Computed values

ordered Sn₀.₂₅Ge₀.₇₅O₂ [Cmmm], uniaxial strain ε = -2.4% along [010] by GGA-PBEsol → calculated bandgap 1.2 eV
MnTe [P6₃/mmc] by AM05 → Fermi-surface average of vF 3.262 10⁵ m/s, maximum spin magnetic moment on a single atom 3.714 μ_B; vs experiment: ordered moment = 4.62 μB (for Mn, at 2 K, by neutron diffraction, on a single crystal)
TaNbN [P4/nmm], +2% biaxial strain in the (110) plane by GGA-PBEsol → mean atomic volume 13 Å³/atom
D023 Al₃Zr by GGA-PBEsol → mean atomic volume 17 Å³/atom; vs experiment: volume = 17.28 Å³/atom (diffraction)
TiZrBa₂O₆ [Fm-3m] by r²SCAN → effective mass of electrons 0.62 m_0
ordered NiSe₀.₅Te₀.₅, 2D sheet by MACE-MPA-0 (machine-learned potential) → formation energy -0.2 eV per atom
BiBe₂I [P3m1] by PET-OMat-S+D3(BJ) (machine-learned potential) → compression modulus 25 GPa
HgZnMg₂STe₃ [Pmm2], (001) biaxial strain, ε = -0.5% by r²SCAN → distance from zinc to the furthest atom in its first coordination sphere 2.632 Å, ε⊥ (normal to the (001) plane) 0.652 %